First-principles data

PET-OMAD-S+D3(BJ) (machine-learned potential) predicts that InCuGeS4 in I-4 has an average lattice thermal conductivity at 300 K of 5.995 W/m-K, a κL (⊥ c, 300 K) of 5.284 W/m-K, a lattice thermal conductivity in the c direction at 300 K of 7.416 W/m-K and an average κL at 300 K (isotopically pure) of 6.057 W/m-K.
r²SCAN gives zinc-blende BeS an average lattice thermal conductivity at 300 K of 149.7 W/m-K and an average κL at 300 K (isotopically pure) of 162.3 W/m-K.
GGA-PBEsol predicts that zinc-blende InSb (uniaxial strain ε = +1.2% along [001]) has an average lattice thermal conductivity at 300 K of 13.93 W/m-K, a κL (⊥ c, 300 K) of 13.86 W/m-K, a lattice thermal conductivity in the c direction at 300 K of 14.06 W/m-K and an average κL at 300 K (isotopically pure) of 14.01 W/m-K. Measurements on InSb (F-43m) find a thermal conductivity of 18 W/(m K) (1e+17 carriers per cm³, 273 K, n-type). Measurements on unstrained InSb (F-43m) find a thermal conductivity of 0.18 W/(cm K) (300 K). Measurements on unstrained InSb (zincblende, F-43m) find a thermal conductivity of 17 W/(m K) (298 K).
PET-OMAD-S (machine-learned potential) gives monoclinic wolframite NbScO4 an average lattice thermal conductivity at 300 K of 6.953 W/m-K and an average κL at 300 K (isotopically pure) of 6.955 W/m-K.
r²SCAN gives Zn2MgS3 in I-4m2 (pressure: 2 GPa) an average lattice thermal conductivity at 300 K of 17.09 W/m-K, a κL (⊥ c, 300 K) of 18.57 W/m-K and an average κL at 300 K (isotopically pure) of 17.83 W/m-K.
PET-OMAD-S (machine-learned potential) predicts that AgScO2 in P63/mmc (-0.5% equibiaxial strain in (0001)) has an average lattice thermal conductivity at 300 K of 17.02 W/m-K, a κL (⊥ c, 300 K) of 15.85 W/m-K, a lattice thermal conductivity in the c direction at 300 K of 19.38 W/m-K and an average κL at 300 K (isotopically pure) of 17.07 W/m-K.
r²SCAN predicts that ordered Mg0.6Zn0.4O in I4/mmm ([001], [100] shear strain component = +5.4%) has an average lattice thermal conductivity at 300 K of 12.65 W/m-K, a κL (⊥ c, 300 K) of 13.99 W/m-K and an average κL at 300 K (isotopically pure) of 12.91 W/m-K.
PET-OMAD-S (machine-learned potential) predicts that MgSiO3 ilmenite (uniaxial strain ε = +1.5% along [0001]) has an average lattice thermal conductivity at 300 K of 19.99 W/m-K, a κL (⊥ c, 300 K) of 22.11 W/m-K, a lattice thermal conductivity in the c direction at 300 K of 15.74 W/m-K and an average κL at 300 K (isotopically pure) of 20.33 W/m-K. Experiment gives unstrained MgSiO3 (enstatite, Pbca) a thermal conductivity of 4.5 W/(m K) (298 K, average of literature measurements, mostly 20-35 C) and a thermal conductivity of 4.34 W/(m K) (293 K).
PET-MAD-S 1.6+D3(BJ) (machine-learned potential) predicts that ordered ZnS0.25Se0.75 in P-43m has an average lattice thermal conductivity at 300 K of 18.67 W/m-K and an average κL at 300 K (isotopically pure) of 19.56 W/m-K.
GGA-PBEsol predicts that sphalerite ZnSe has an average lattice thermal conductivity at 300 K of 20.02 W/m-K and an average κL at 300 K (isotopically pure) of 21.07 W/m-K. Experiment gives ZnSe (F-43m) a thermal conductivity of 18 W/(m K) (cubic, single crystal).
PET-OMat-S (machine-learned potential) predicts that Al3GaSb4 in P-43m has an average lattice thermal conductivity at 300 K of 28.87 W/m-K and an average κL at 300 K (isotopically pure) of 29.32 W/m-K.
rev-vdW-DF2 gives SiSSe in Cmmm (pressure: 8 GPa) (remark: doubtful) an average lattice thermal conductivity at 300 K of 11.09 W/m-K and an average κL at 300 K (isotopically pure) of 11.66 W/m-K.
r²SCAN predicts that ZnLi2Si in F-43m (remark: doubtful: two programs disagree under PBEsol) has an average lattice thermal conductivity at 300 K of 4.786 W/m-K and an average κL at 300 K (isotopically pure) of 4.891 W/m-K.
PET-OMAD-S (machine-learned potential) gives ordered Mg0.5Cd0.5Se in Pmc21 an average lattice thermal conductivity at 300 K of 4.381 W/m-K and an average κL at 300 K (isotopically pure) of 4.483 W/m-K.
PET-MAD-S 1.6+D3(BJ) (machine-learned potential) predicts that chalcopyrite AlAgTe2 has an average lattice thermal conductivity at 300 K of 2.149 W/m-K, a κL (⊥ c, 300 K) of 2.223 W/m-K, a lattice thermal conductivity in the c direction at 300 K of 2.000 W/m-K and an average κL at 300 K (isotopically pure) of 2.162 W/m-K.
PET-OMAD-S (machine-learned potential) predicts that B4AsSb3 in I-42m has an average lattice thermal conductivity at 300 K of 108.5 W/m-K, a κL (⊥ c, 300 K) of 113.0 W/m-K, a lattice thermal conductivity in the c direction at 300 K of 99.56 W/m-K and an average κL at 300 K (isotopically pure) of 125.3 W/m-K.
r²SCAN predicts that HfPtSi in F-43m (remark: doubtful: two programs disagree under PBEsol) has an average lattice thermal conductivity at 300 K of 23.05 W/m-K and an average κL at 300 K (isotopically pure) of 23.92 W/m-K.
PET-OMat-S (machine-learned potential) gives MgSr2B2O6 in C2/m an average lattice thermal conductivity at 300 K of 2.233 W/m-K and an average κL at 300 K (isotopically pure) of 2.273 W/m-K.
PET-OMat-S (machine-learned potential) predicts that Ga2BP3 in P3m1 (-2.25% biaxial strain in the (0001) plane) has an average lattice thermal conductivity at 300 K of 33.73 W/m-K, a κL (⊥ c, 300 K) of 34.58 W/m-K, a lattice thermal conductivity in the c direction at 300 K of 32.02 W/m-K and an average κL at 300 K (isotopically pure) of 35.47 W/m-K.
PET-OMAD-S (machine-learned potential) gives Cd2CaSb2 in P-3m1 (pressure: 6 GPa) (remark: doubtful) an average lattice thermal conductivity at 300 K of 1.897 W/m-K, a κL (⊥ c, 300 K) of 1.974 W/m-K, a lattice thermal conductivity in the c direction at 300 K of 1.742 W/m-K and an average κL at 300 K (isotopically pure) of 1.905 W/m-K. Experiment gives Cd2CaSb2 (P-3m1) at ambient pressure a thermal conductivity of 1.06 W/(m K) (295 K, less the electrons' part, measured total less a negligible Wiedemann-Franz part).
PET-OMAD-S+D3(BJ) (machine-learned potential) gives 4H-SnS2 in P63mc an average lattice thermal conductivity at 300 K of 10.03 W/m-K, a κL (⊥ c, 300 K) of 13.95 W/m-K, a lattice thermal conductivity in the c direction at 300 K of 2.196 W/m-K and an average κL at 300 K (isotopically pure) of 10.31 W/m-K. In experiments on SnS2 (P-3m1), the thermal conductivity is 3.45 W/(m K) (nanostructure, 16 nm, in the basal plane, 295 K, microfabricated thermoelectric measurement platform).
GGA-PBEsol gives zinc-blende MgSe an average lattice thermal conductivity at 300 K of 18.41 W/m-K and an average κL at 300 K (isotopically pure) of 19.69 W/m-K.
PET-OMAD-S (machine-learned potential) gives Ta3N5 in Cmcm (+1.5% biaxial strain in the (010) plane) an average lattice thermal conductivity at 300 K of 9.895 W/m-K and an average κL at 300 K (isotopically pure) of 9.896 W/m-K.
r²SCAN predicts that B4AsP3 in P-43m has an average lattice thermal conductivity at 300 K of 344.0 W/m-K and an average κL at 300 K (isotopically pure) of 364.4 W/m-K.